Computed values

When RhSn (P63/mmc) is calculated with DFT-r2SCAN, the mean atomic volume is 19.0 Å^3/atom. In the lab, RhSn (P213) shows a volume of 16.92 Å³/atom (diffraction).
When Ti2SiGe (Pmma) (biaxial ε_∥ = +2%, (010) plane) is calculated with DFT-PBEsol, the mean atomic volume is 17.1 Å^3/atom.
We ran DFT-PBEsol on SrLaFeTiO6 (F-43m) (-0.75% axial strain in the [111] direction) and found that its mean atomic volume is 11.1 Å^3/atom.
When HfZrTiSe6 (P3m1) is calculated with DFT-PBEsol, the mean atomic volume is 20.4 Å^3/atom.
When Ta4Nb3C7 (R-3m) (biaxial ε_∥ = +2%, (0001) plane) is calculated with DFT-PBE, the mean atomic volume is 11.5 Å^3/atom.
We ran PET-OMAD-S (machine-learned potential) on InB2N3 (Cmc21) and found that its mean atomic volume is 8.3 Å^3/atom.
When Hf4Al3C6 (P63/mmc) is calculated with MACE-MPA-0 (machine-learned potential), the mean atomic volume is 12.1 Å^3/atom.
When CoCuGaSb (Pmc21) (-2% biaxial strain in the (001) plane) is calculated with DFT-PBEsol, the mean atomic volume is 15.0 Å^3/atom.